HSE06 hybrid DFT gives Ca2Co3Cd (R-3m) (spins up-up-down) a computed E_gap of 0.00 eV.
HSE06 hybrid DFT gives Zn3Se2Te (I-4m2) (+1% uniaxial strain along [100]) a computed E_gap of 1.99 eV.
HSE06 hybrid DFT gives Au4Cu4Ge (I4/mmm, no. 139) a computed E_gap of 0.00 eV.
rVV10 gives C4H4N6Te5 (P2_1/c, no. 14) a computed E_gap of 0.36 eV.
r2SCAN meta-GGA predicts that In3Ga2PSb4 (Imm2) has a computed E_gap of 0.00 eV.
HSE06 hybrid DFT predicts that tantalum dioxide (Fm-3m, no. 225) has a computed E_gap of 0.00 eV. Experiment gives TaO2 (P42/mnm) a band gap of 0.3 eV (film, spectroscopic ellipsometry).
HSE06 hybrid DFT predicts that YbRuSe3 (Pnma) has a computed E_gap of 0.00 eV.
WC gives FeAuSb4 (P2/m, no. 10) (ε_biax = +1.5% in the (001) plane) a computed E_gap of 0.00 eV.